compound	symmetry	case	measured	functional	remark	result
TaN (tantalum mononitride)	-	(10-10) thin film, film thickness ~8 Å	-	GGA-PBE	-	density of states within about 0.2 eV of the Fermi level 0.380 states/eV per atom
(001)-oriented monoclinic Ni3Sn2Bi2 surface	C2/m	5.2 Å thick film	-	GGA-PBEsol	-	density of states within about 0.2 eV of the Fermi level 0.625 states/eV per atom
rhombohedral InAlPAs	R3m	substitutional Si on the P site (SiP) (next to 1 Al and 3 In), substitution level 1/8	-	LDA	doubtful	net spin moment of the cell 0.385 μB; largest spin moment on one atom 0.094 μB
(010)-oriented orthorhombic MnNiP surface	Pnma	6.9 Å thick film	-	GGA-PBE	-	net moment 1.04 μB/atom
ScInN2	Pmmn	(010) surface, 6.8 Å film	-	LDA	-	mean distance to the nearest neighbour 2.215 Å; distance between the film's outermost nuclei 4.557 Å; shortest distance between two atoms 2.163 Å
InSb	-	(100) film, about 14 Å thick, with P for the outermost Sb	-	GGA-PBEsol	-	mean distance to the nearest neighbour 2.817 Å; height between the outermost atoms 10.71 Å; distance from a replaced site to the nearest atom of the rest of the film 2.651 Å
monoclinic LiAlS2 (lithium aluminum disulfide)	C2	-	-	HSE	-	calculated band gap 3.54 eV
(010)-oriented orthorhombic PtNiGe2 surface	Pmc21	18.2 Å thick film	-	PET-OMat-S (machine-learned potential)	-	surface energy 1.44 J/m2
monoclinic Ni3PdSiGe3	Pm	-	-	PET-OMat-S (machine-learned potential)	-	energy of formation -0.35 eV/atom
(100)-oriented tetragonal Ni2MnGa surface	I4/mmm	7.5 Å thick film	-	r²SCAN	doubtful: it includes the strain energy of another functional's geometry	surface energy 1.96 J/m2
wurtzite zinc(II) sulfide	-	substitutional P on the S site (PS), substitution level 1/18	-	RPBE	doubtful: the moment doesn't fit the electron count, so bands are partly filled on this k-mesh	net spin moment of the cell 0.808 μB; largest spin moment on one atom 0.125 μB
tetragonal Fe2B (iron hemiboride)	I4/mcm	substitutional C on the B site (CB), with 25% carbon	-	revPBE	-	density of states within about 0.4 eV of the Fermi level 0.802 states/eV per atom; spin polarisation near the Fermi level -15.59 %; net spin moment of the cell 14.18 μB; largest spin moment on one atom 1.923 μB
rhombohedral GaAlO3	R32	substitutional Ge on the Ga site (GeGa), substitution level 1/8	-	GGA-PBEsol	-	substitution energy 2.81 eV
ordered WGe0.5Si1.5	-	(010) thin film, approximately 12 Å in thickness, {110}-oriented in the parent tetragonal frame, platinum in place of the outermost germanium	-	GGA-PBE	-	mean distance to the nearest neighbour 2.574 Å; height between the outermost atoms 9.884 Å; distance from a replaced site to the nearest atom of the rest of the film 2.606 Å
NiH	Fm-3m	(001) surface, 11.2 Å film	-	WC	doubtful: it includes the strain energy of another functional's geometry	surface energy 1.57 J/m2
(11-20)-oriented δ-tungsten mononitride surface	-	8.6 Å thick film	-	GGA-PBEsol	doubtful: it includes the strain energy of another functional's geometry	surface energy 2.08 J/m2
monoclinic HfZrGe2O8	C2	substitutional Ga on the Ge site (GaGe) (site 1 of 2), substitution level 1/4	-	GGA-PBEsol	doubtful: it relaxed to a cell whose proportions differ from the given one's by over 8%	calculated widest gap near the Fermi level 4.040 eV; calculated gap between filled and empty levels 0.000 eV
(100)-oriented monoclinic In2Al2S5O surface	C2	13.6 Å thick film	-	GGA-PBEsol	-	ionization energy 5.68 eV
cubic AlSb (aluminium antimonide)	F-43m	(110) surface plane, 15.2 Å thick film	bulk AlSb (F-43m): smallest direct gap = 2.3 eV (300 K)	GGA-PBEsol	-	calculated smallest direct gap 1.157 eV
SnS2	I-42d	neutral S vacancy, 30-atom cell	SnS2 (P-3m1): band gap = 2.1 eV (n-type)	HSE06@PBE	-	calculated widest gap near the Fermi level 2.485 eV; calculated gap between filled and empty levels 2.485 eV
(001)-oriented tetragonal TiNbN2 surface	I41/amd	4.3 Å thick film	-	optB88-vdW	-	density of states within about 0.2 eV of the Fermi level 0.705 states/eV per atom
(110)-oriented chalcopyrite cadmium tin diarsenide surface	I-42d	8.6 Å thick film	bulk CdSnAs2 (I-42d): band gap = 0.26 eV	r²SCAN	-	calculated smallest direct gap 1.003 eV
PtPdSi2	P21/m	neutral Si vacancy (site 1 of 2), 32-atom cell	-	rev-vdW-DF2	-	density of states within about 0.4 eV of the Fermi level 0.245 states/eV per atom
triclinic SiO2 (silicon dioxide)	P1	-	SiO2 (phase not stated): band gap = 9.0 eV (300 K)	HSE	-	calculated widest gap near the Fermi level 7.461 eV; calculated gap between filled and empty levels 7.461 eV
ordered Cd0.25Zn0.75S	-	(11-20) thin film, around 8 Å in thickness, indices relative to the ordered structure's axes, outermost S exchanged for O	-	GGA-PBE	-	ionization energy 5.96 eV
graphite (carbon)	P63/mmc	free-standing 2D crystal, 1-layer-thick film	-	rev-vdW-DF2	-	cleavage energy 0.35 J/m2
triclinic TiSn2GeO8	P-1	-	-	HSEsol	-	calculated band gap 3.59 eV
monoclinic W3S5Se	Cm	substitutional Mo on the W site (MoW) (next to 5 S and 1 Se), substitution level 1/9	-	HSE06@PBE	-	calculated widest gap near the Fermi level 1.327 eV; calculated gap between filled and empty levels 1.327 eV
cubic Ag (elemental silver)	Fm-3m	(111) surface plane, 9.6 Å thick film	-	WC	-	density of states within about 0.2 eV of the Fermi level 0.310 states/eV per atom
(100)-oriented monoclinic ScYO3 surface	C2/m	17.5 Å thick film	-	SevenNet-l3i5 (machine-learned potential)	-	surface energy 0.89 J/m2
Ni2MnIn	Fm-3m	neutral Mn-on-Ni antisite, 32-atom cell, from the pure elements	-	GGA-PBE	-	defect formation energy 1.10 eV
monoclinic Mo3Se5Te	Cm	free-standing 2D crystal, 1-layer-thick film	-	r2SCAN+D3(BJ)	-	calculated smallest direct gap 1.499 eV